monoclinic HfVS4 (C2/m, No. 12), freestanding sheet, 2 ML; DFT-PBEsol; density of states within about 0.2 eV of the Fermi energy 0.471 states/eV per atom; spin polarization P close to the Fermi level 83.76 %; maximum local spin moment 0.981 Bohr magnetons
delta-WN (P-6m2), (11-20) surface, 7.2 Å film; DFT-PBE; density of states within about 0.2 eV of the Fermi energy 0.643 states/eV per atom
bcc W; DFT-PBE; density of states within about 0.2 eV of the Fermi energy 0.457 states/eV per atom; average Fermi velocity 8.229 10⁵ m/s
(11-20) rhombohedral Cd5S4Se surface (R3m, No. 160), 4.2 Å thick film; DFT-r2SCAN; valence band maximum below the vacuum level 6.2 eV
monoclinic W2Se3Te (C2/m, No. 12); r2SCAN+D3(BJ); calculated minimum direct band gap 1.356 eV
zeta-Fe2N-type W2C; DFT-PBEsol; unit-cell edge length a 4.720 Å; b 6.042 Å; c-axis length 5.190 Å; density 17.04 g/cm³; average distance from each atom to its closest neighbor 2.101 Å; shortest nearest-neighbor distance 2.101 Å [lab value: a = 4.719, b = 6.017, c = 5.181 Å (single crystal, single-crystal X-ray diffraction, on the paper's own axes); W2C (phase not stated): density = 17.15 g/cm³ (given as specific gravity)]
(001) tetragonal Cd surface (I4/mmm, No. 139), 13.0 Å thick film; DFT-r2SCAN; density of states within about 0.2 eV of the Fermi energy 0.369 states/eV per atom
orthorhombic Al4N3P (Amm2, No. 38); DFT-r2SCAN; density of states within about 0.4 eV of the Fermi energy 0.046 states/eV per atom
Ba3Pb7Ge2 (C2/m); PET-OMAD-S (machine-learned potential); Voigt–Reuss–Hill shear modulus 13.25 GPa; aggregate Young's modulus Y (VRH) 34.73 GPa; highest zone-center phonon frequency of the computed cell 153.3 cm-1; VRH Poisson's ratio 0.311; polycrystalline longitudinal sound velocity 2.329 km s⁻¹; transverse wave speed c_T in a polycrystalline solid 1.220 km s⁻¹
rhombohedral Li2TaNbO6 (R3, No. 146); MACE-MPA-0 (machine-learned potential); alloy formation enthalpy from the R3c parent compounds LiNbO3 and LiTaO3 -5.428 meV/atom
(11-20) rhombohedral In4GaAs5 surface (R3m, No. 160), 6.4 Å thick film; DFT-r2SCAN (remark: doubtful: it includes the strain energy of another functional's geometry); surface energy 0.6 J/m^2
monoclinic CsRbB2C14 (Cm, No. 8), neutral B vacancy, supercell of 36 atoms; DFT-PBEsol; net μ_spin per cell 1 Bohr magnetons; maximum local spin moment 0.436 Bohr magnetons
hexagonal TaMoN2 (P6_3/mmc, No. 194); DFT-PBEsol; density of states within about 0.4 eV of the Fermi energy 0.285 states/eV per atom
monoclinic SnGe2N4 (Cc, No. 9), Fe at the Ge position (site 2 of 2), 12.5% Fe doping; DFT-HSE06; calculated gap between the highest occupied and lowest unoccupied levels 1.084 eV; net μ_spin per cell 4 Bohr magnetons; maximum local spin moment 3.951 Bohr magnetons
(110) bcc Nb surface, 11.7 Å thick film; DFT-PBE; vacuum work function 4.6 eV [lab value: work function = 4.63 eV ((110) face)]
trigonal CeOS (P3m1, No. 156); DFT-PBE (remark: doubtful); m_h* (harmonic average over directions) 2.595 m0
WSSe (P-3m1), sheet, 4 layers; MACE-MPA-0+D3(BJ) (machine-learned potential); energy of cleavage 0.5 J/m^2
(110) cubic BaMg2Tl surface (Fm-3m, No. 225), 10.8 Å thick film; PBE+D3(BJ); calculated band-gap energy 0.0 eV
(100) monoclinic SnGeSi surface (C2/m, No. 12), H-terminated 6.2 Å slab; DFT-PBEsol; nucleus-to-nucleus film thickness excluding hydrogen atoms 3.968 Å; smallest separation between two non-hydrogen atoms 2.392 Å
(101) tetragonal NiRu surface (P4/mmm, No. 123), 4.2 Å thick film; DFT-PBE; surface energy 1.9 J/m^2
(010) orthorhombic In2GaAsSb2 surface (Imm2, No. 44), 5.7 Å thick film; DFT-PBEsol (remark: doubtful); density of states within about 0.2 eV of the Fermi energy 0.429 states/eV per atom
(010) monoclinic Li2LuBiS4 surface (C2/m, No. 12), 9.6 Å thick film; HSE06@PBE; calculated band-gap energy 1.9 eV
rhombohedral KLiBi2O6 (R3, No. 146), neutral native Li interstitial, pure-element reservoirs, 30-atom supercell; DFT-PBE (remark: doubtful: it includes the strain energy of another functional's geometry); formation energy E_f -3.3 eV
alpha-CuInSe2; HSE06+D3(BJ)-ATM; calculated band-gap energy 0.6 eV [lab value: band gap = 1.01 eV (chalcopyrite, quoted experimental gap-composition relation)]
(100) D022 VAl3 surface (I4/mmm, No. 139), 9.4 Å thick film; DFT-PBE; density of states within about 0.2 eV of the Fermi energy 0.644 states/eV per atom
(001) tetragonal LiBeAs surface (P4/nmm, No. 129), 6.1 Å thick film; DFT (LDA); average distance from each atom to its closest neighbor 2.433 Å; film thickness (nucleus to nucleus) 3.930 Å; shortest nearest-neighbor distance 2.317 Å
PdNiSi2 (Pmn21), (010) surface, 5.4 Å film; DFT-PBEsol; density of states within about 0.2 eV of the Fermi energy 0.686 states/eV per atom
(001) B20 MnSi surface, 4.5 Å thick film; DFT (LDA) (remark: doubtful: it includes the strain energy of another functional's geometry); surface energy 2.7 J/m^2
(110) chalcopyrite BeSiN2 surface, 5.8 Å thick film; DFT-PBE; conduction band minimum below the vacuum level 3.3 eV
hexagonal FeRhGe (P-62m, No. 189); DFT-r2SCAN; calculated band-gap energy 0.0 eV
trigonal Al2Ga3BN6 (P3m1, No. 156); HSEsol; calculated band-gap energy 4.0 eV
monoclinic BiSbSeTe2 (P2/m, No. 10), freestanding sheet, 3 ML; PET-OMAD-S+D3(BJ) (machine-learned potential); energy of cleavage 0.7 J/m^2